DFT results

We ran PBEsol on HSE06 bands+SOC on B2AsSb (space group R3m, no. 160) (+1.6% equibiaxial strain in (0001)) and found that its electron mobility at 300 K (mean over directions) is 491.4 cm²/(V s), its electron mobility at 300 K (in the strained plane, on average) is 539.5 cm²/(V s), its electron mobility at 300 K (normal to the strained plane) is 395.4 cm²/(V s) and its hole mobility at 300 K (in the strained plane, on average) is 4068 cm²/(V s).
We ran PBEsol on HSE06 bands+SOC on RbYTe2 (space group R-3m, no. 166) and found that its electron mobility at 300 K (mean over directions) is 33.77 cm²/(V s), its electron mobility at 300 K (in the basal plane) is 38.02 cm²/(V s), its electron mobility at 300 K (along c) is 25.27 cm²/(V s), its hole mobility at 300 K (mean over directions) is 54.64 cm²/(V s), its hole mobility at 300 K (in the basal plane) is 74.27 cm²/(V s) and its hole mobility at 300 K (along c) is 15.39 cm²/(V s).
We ran PBEsol on HSE06 bands+SOC on Al2PSb (space group R3m) (-1.2% biaxial strain in the (0001) plane) and found that its electron mobility at 300 K (mean over directions) is 370.3 cm²/(V s) and its electron mobility at 300 K (in the strained plane, on average) is 360.3 cm²/(V s).
When ordered MgSe0.5Te0.5 (space group R3m, no. 160) is calculated with PBEsol on HSE06 bands+SOC, the electron mobility at 300 K (mean over directions) is 320.9 cm²/(V s), the electron mobility at 300 K (in the basal plane) is 313.1 cm²/(V s), the electron mobility at 300 K (along c) is 336.4 cm²/(V s), the electron mobility at 300 K (in the strained plane, on average) is 313.1 cm²/(V s), the electron mobility at 300 K (normal to the strained plane) is 336.4 cm²/(V s) and the hole mobility at 300 K (mean over directions) is 36.63 cm²/(V s).
When AlSi3C3N (space group Pm) is calculated with PBEsol on HSE06 bands+SOC, the electron mobility at 300 K (mean over directions) is 764.9 cm²/(V s) and the hole mobility at 300 K (mean over directions) is 227.8 cm²/(V s).
When AlB3N4 (space group P-43m, no. 215) is calculated with PBEsol on HSE06 bands+SOC, the electron mobility at 300 K (mean over directions) is 761.8 cm²/(V s), the electron mobility at 300 K (along the stress) is 761.8 cm²/(V s), the electron mobility at 300 K (across the stress, on average) is 761.8 cm²/(V s), the hole mobility at 300 K (mean over directions) is 147.1 cm²/(V s), the hole mobility at 300 K (along the stress) is 147.1 cm²/(V s) and the hole mobility at 300 K (across the stress, on average) is 147.1 cm²/(V s).
We ran PBEsol on HSE06 bands+SOC on KNa2P (space group Fm-3m, no. 225) and found that its electron mobility at 300 K (mean over directions) is 274.4 cm²/(V s).
When Zn2SSe (space group R3m) (+1% biaxial strain in the (0001) plane) is calculated with PBEsol on HSE06 bands+SOC, the electron mobility at 300 K (mean over directions) is 489.3 cm²/(V s), the electron mobility at 300 K (in the strained plane, on average) is 493.6 cm²/(V s), the electron mobility at 300 K (normal to the strained plane) is 480.5 cm²/(V s), the hole mobility at 300 K (mean over directions) is 69.32 cm²/(V s), the hole mobility at 300 K (in the strained plane, on average) is 91.19 cm²/(V s) and the hole mobility at 300 K (normal to the strained plane) is 25.58 cm²/(V s).
When InGaAl2N4 (space group I-42m, no. 121) (+2.4% equibiaxial strain in (001)) is calculated with PBEsol on HSE06 bands+SOC, the electron mobility at 300 K (mean over directions) is 957.5 cm²/(V s), the electron mobility at 300 K (in the strained plane, on average) is 1024 cm²/(V s), the electron mobility at 300 K (normal to the strained plane) is 824.0 cm²/(V s), the hole mobility at 300 K (mean over directions) is 56.41 cm²/(V s), the hole mobility at 300 K (in the strained plane, on average) is 55.18 cm²/(V s) and the hole mobility at 300 K (normal to the strained plane) is 58.87 cm²/(V s).
When Y2ScInN4 (space group Pmm2, no. 25) (-3.6% strain applied along the [001] axis) is calculated with PBEsol on HSE06 bands+SOC, the electron mobility at 300 K (mean over directions) is 186.9 cm²/(V s), the electron mobility at 300 K (along the stress) is 273.4 cm²/(V s), the electron mobility at 300 K (across the stress, on average) is 143.6 cm²/(V s), the hole mobility at 300 K (mean over directions) is 100.5 cm²/(V s), the hole mobility at 300 K (along the stress) is 200.4 cm²/(V s) and the hole mobility at 300 K (across the stress, on average) is 50.53 cm²/(V s).
When Al2BP3 (space group P3m1, no. 156) (-0.5% equibiaxial strain in (0001)) is calculated with PBEsol on HSE06 bands+SOC, the electron mobility at 300 K (mean over directions) is 463.0 cm²/(V s), the electron mobility at 300 K (in the strained plane, on average) is 406.7 cm²/(V s), the electron mobility at 300 K (normal to the strained plane) is 575.5 cm²/(V s), the hole mobility at 300 K (mean over directions) is 189.3 cm²/(V s), the hole mobility at 300 K (in the strained plane, on average) is 253.8 cm²/(V s) and the hole mobility at 300 K (normal to the strained plane) is 60.49 cm²/(V s).
We ran PBEsol on HSE06 bands+SOC on AgAlS2 (silver thioaluminate) (space group P3m1, no. 156) (-2.4% equibiaxial strain in (11-20)) and found that its electron mobility at 300 K (mean over directions) is 52.72 cm²/(V s), its electron mobility at 300 K (in the strained plane, on average) is 35.66 cm²/(V s) and its electron mobility at 300 K (normal to the strained plane) is 86.83 cm²/(V s).
When BeZnS2 (space group P-4m2, no. 115) is calculated with PBEsol on HSE06 bands+SOC (remark: doubtful), the electron mobility at 300 K (mean over directions) is 137.4 cm²/(V s), the electron mobility at 300 K (in the basal plane) is 112.1 cm²/(V s), the electron mobility at 300 K (along c) is 188.0 cm²/(V s), the electron mobility at 300 K (in the strained plane, on average) is 112.1 cm²/(V s), the electron mobility at 300 K (normal to the strained plane) is 188.0 cm²/(V s) and the hole mobility at 300 K (mean over directions) is 78.11 cm²/(V s).
We ran PBEsol on HSE06 bands+SOC on Mg2ZnO3 (space group Immm, no. 71) (+0.8% strain applied along the [001] axis) and found that its electron mobility at 300 K (mean over directions) is 234.2 cm²/(V s), its electron mobility at 300 K (along the stress) is 242.1 cm²/(V s) and its electron mobility at 300 K (across the stress, on average) is 230.2 cm²/(V s).
We ran PBEsol on HSE06 bands+SOC on AlBN2 (space group Cm) (+0.5% biaxial strain in the (100) plane) and found that its electron mobility at 300 K (mean over directions) is 165.7 cm²/(V s), its electron mobility at 300 K (in the strained plane, on average) is 176.1 cm²/(V s) and its electron mobility at 300 K (normal to the strained plane) is 144.8 cm²/(V s).
Measurements on unstrained InN (P63mc) find an electron mobility of 3100 cm²/(V s) (300 K). When wurtzite InN (space group P63mc) (+5.4% shear strain between [1-100] and [11-20]) is calculated with PBEsol on HSE06 bands+SOC, the electron mobility at 300 K (mean over directions) is 5622 cm²/(V s).
When InGa2P2As (space group I-4m2, no. 119) (+2.4% equibiaxial strain in (001)) is calculated with PBEsol on HSE06 bands+SOC, the electron mobility at 300 K (mean over directions) is 3652 cm²/(V s), the electron mobility at 300 K (in the strained plane, on average) is 3748 cm²/(V s), the electron mobility at 300 K (normal to the strained plane) is 3460 cm²/(V s), the hole mobility at 300 K (mean over directions) is 314.5 cm²/(V s), the hole mobility at 300 K (in the strained plane, on average) is 258.6 cm²/(V s) and the hole mobility at 300 K (normal to the strained plane) is 426.2 cm²/(V s).
When MgZnSSe (space group Pmm2, no. 25) is calculated with PBEsol on HSE06 bands+SOC (remark: doubtful), the electron mobility at 300 K (mean over directions) is 339.3 cm²/(V s), the electron mobility at 300 K (in the strained plane, on average) is 337.9 cm²/(V s), the electron mobility at 300 K (normal to the strained plane) is 342.0 cm²/(V s), the hole mobility at 300 K (mean over directions) is 32.06 cm²/(V s), the hole mobility at 300 K (in the strained plane, on average) is 36.98 cm²/(V s) and the hole mobility at 300 K (normal to the strained plane) is 22.22 cm²/(V s).
When SrAsH (space group R3m, no. 160) is calculated with PBEsol on HSE06 bands+SOC, the electron mobility at 300 K (mean over directions) is 64.64 cm²/(V s), the electron mobility at 300 K (in the basal plane) is 60.66 cm²/(V s), the electron mobility at 300 K (along c) is 72.61 cm²/(V s), the hole mobility at 300 K (mean over directions) is 111.2 cm²/(V s), the hole mobility at 300 K (in the basal plane) is 126.4 cm²/(V s) and the hole mobility at 300 K (along c) is 80.60 cm²/(V s).
Experimentally, BN (zincblende, F-43m) has an electron mobility of 200 cm²/(V s) (n-type, highest achieved, donor density 6e16 cm-3). Experimentally, unstrained BN (cubic, F-43m) has a hole mobility of 500 cm²/(V s) (300 K). We ran PBEsol on HSE06 bands+SOC on r-boron nitride (-0.75% equibiaxial strain in (0001)) (remark: doubtful: the result may have an error that comes from the set-up or the analysis) and found that its electron mobility at 300 K (mean over directions) is 207.2 cm²/(V s), its electron mobility at 300 K (in the strained plane, on average) is 234.8 cm²/(V s), its electron mobility at 300 K (normal to the strained plane) is 152.0 cm²/(V s), its hole mobility at 300 K (mean over directions) is 143.2 cm²/(V s), its hole mobility at 300 K (in the strained plane, on average) is 202.1 cm²/(V s) and its hole mobility at 300 K (normal to the strained plane) is 25.48 cm²/(V s).
When CdZnSSe (space group Pmm2, no. 25) is calculated with PBEsol on HSE06 bands+SOC, the electron mobility at 300 K (mean over directions) is 515.7 cm²/(V s), the electron mobility at 300 K (in the strained plane, on average) is 517.0 cm²/(V s), the electron mobility at 300 K (normal to the strained plane) is 513.0 cm²/(V s), the hole mobility at 300 K (mean over directions) is 62.53 cm²/(V s), the hole mobility at 300 K (in the strained plane, on average) is 72.45 cm²/(V s) and the hole mobility at 300 K (normal to the strained plane) is 42.69 cm²/(V s).
As measured, unstrained CdS (P63mc) has a hole mobility of 0.005 m²/(V s) (300 K, pure). As measured, unstrained CdS (hexagonal, P63mc) has an electron mobility of 350 cm²/(V s) (300 K). When greenockite (cadmium monosulfide) (+4.5% equibiaxial strain in (0001)) is calculated with PBEsol on HSE06 bands+SOC, the electron mobility at 300 K (mean over directions) is 323.6 cm²/(V s), the electron mobility at 300 K (in the strained plane, on average) is 340.8 cm²/(V s), the electron mobility at 300 K (normal to the strained plane) is 289.3 cm²/(V s), the hole mobility at 300 K (mean over directions) is 25.32 cm²/(V s), the hole mobility at 300 K (in the strained plane, on average) is 16.60 cm²/(V s) and the hole mobility at 300 K (normal to the strained plane) is 42.77 cm²/(V s).
We ran PBEsol on HSE06 bands+SOC on zinc-blende MgSe (space group F-43m) and found that its electron mobility at 300 K (mean over directions) is 311.6 cm²/(V s), its electron mobility at 300 K (in the strained plane, on average) is 311.6 cm²/(V s) and its electron mobility at 300 K (normal to the strained plane) is 311.6 cm²/(V s).
When YAuS2 (space group R-3m, no. 166) is calculated with PBEsol on HSE06 bands+SOC, the electron mobility at 300 K (mean over directions) is 34.65 cm²/(V s), the electron mobility at 300 K (in the basal plane) is 33.04 cm²/(V s), the electron mobility at 300 K (along c) is 37.87 cm²/(V s), the hole mobility at 300 K (mean over directions) is 66.05 cm²/(V s), the hole mobility at 300 K (in the basal plane) is 50.81 cm²/(V s) and the hole mobility at 300 K (along c) is 96.54 cm²/(V s).
We ran PBEsol on HSE06 bands+SOC on Ca3BeN2O (space group P4/mmm, no. 123) and found that its electron mobility at 300 K (mean over directions) is 136.0 cm²/(V s), its electron mobility at 300 K (in the basal plane) is 128.6 cm²/(V s) and its electron mobility at 300 K (along c) is 150.6 cm²/(V s).
When BaMg2P2 (space group P-3m1) is calculated with PBEsol on HSE06 bands+SOC, the electron mobility at 300 K (mean over directions) is 79.33 cm²/(V s), the electron mobility at 300 K (in the basal plane) is 101.0 cm²/(V s), the electron mobility at 300 K (along c) is 35.96 cm²/(V s), the hole mobility at 300 K (mean over directions) is 43.99 cm²/(V s), the hole mobility at 300 K (in the basal plane) is 49.10 cm²/(V s) and the hole mobility at 300 K (along c) is 33.75 cm²/(V s).
We ran PBEsol on HSE06 bands+SOC on ScYN2 (space group Pmmn, no. 59) and found that its electron mobility at 300 K (mean over directions) is 539.5 cm²/(V s) and its hole mobility at 300 K (mean over directions) is 217.3 cm²/(V s).
We ran PBEsol on HSE06 bands+SOC on half-Heusler HfRhAs and found that its electron mobility at 300 K (mean over directions) is 415.6 cm²/(V s) and its hole mobility at 300 K (mean over directions) is 227.8 cm²/(V s).
When rhombohedral tetraaluminium tricarbide (space group R-3m, no. 166) (-1% equibiaxial strain in (10-10)) is calculated with PBEsol on HSE06 bands+SOC, the electron mobility at 300 K (mean over directions) is 242.6 cm²/(V s), the electron mobility at 300 K (in the strained plane, on average) is 166.8 cm²/(V s), the electron mobility at 300 K (normal to the strained plane) is 394.2 cm²/(V s), the hole mobility at 300 K (mean over directions) is 50.98 cm²/(V s), the hole mobility at 300 K (in the strained plane, on average) is 67.56 cm²/(V s) and the hole mobility at 300 K (normal to the strained plane) is 17.81 cm²/(V s).
When RuAsP (space group Pmn21, no. 31) (+2% equibiaxial strain in (001)) is calculated with PBEsol on HSE06 bands+SOC, the electron mobility at 300 K (mean over directions) is 100.2 cm²/(V s), the electron mobility at 300 K (in the strained plane, on average) is 124.7 cm²/(V s) and the electron mobility at 300 K (normal to the strained plane) is 51.03 cm²/(V s).
When Zn2OS (space group I-42d) (-2.4% biaxial strain in the (100) plane) is calculated with PBEsol on HSE06 bands+SOC, the electron mobility at 300 K (mean over directions) is 399.2 cm²/(V s), the electron mobility at 300 K (in the strained plane, on average) is 402.4 cm²/(V s), the electron mobility at 300 K (normal to the strained plane) is 392.8 cm²/(V s), the hole mobility at 300 K (mean over directions) is 22.16 cm²/(V s), the hole mobility at 300 K (in the strained plane, on average) is 27.53 cm²/(V s) and the hole mobility at 300 K (normal to the strained plane) is 11.42 cm²/(V s).
When BP (F-43m) is measured, the hole mobility is 500 cm²/(V s) (1e+18 carriers per cm³, 295 K). When unstrained BP (F-43m) is measured, the electron mobility is 40 cm²/(V s) (300 K). When zincblende boron monophosphide (space group F-43m, no. 216) (+2% strain applied along the [110] axis) is calculated with PBEsol on HSE06 bands+SOC, the electron mobility at 300 K (mean over directions) is 1143 cm²/(V s), the electron mobility at 300 K (along the stress) is 2074 cm²/(V s), the electron mobility at 300 K (across the stress, on average) is 677.1 cm²/(V s), the hole mobility at 300 K (mean over directions) is 2454 cm²/(V s), the hole mobility at 300 K (along the stress) is 2804 cm²/(V s) and the hole mobility at 300 K (across the stress, on average) is 2279 cm²/(V s).